The (101) facet of As4 Ca3 [No. 43] (terminated by As over As and 2 Ca, from the bulk band edges) was studied in r2SCAN+rVV10, where its E_vac − E_CBM equals 3.4 eV.

Experimentally, CsSnCl3 (Pm-3m) has an electron affinity of 3.47 eV (film, IPES aligned with DFT DOS). Within HSE06, the (010) facet of monoclinic CsSnCl3 (terminated by half a layer of Cs over SnCl, from the bulk band edges) is found to have an E_vac − E_CBM of 2.0 eV.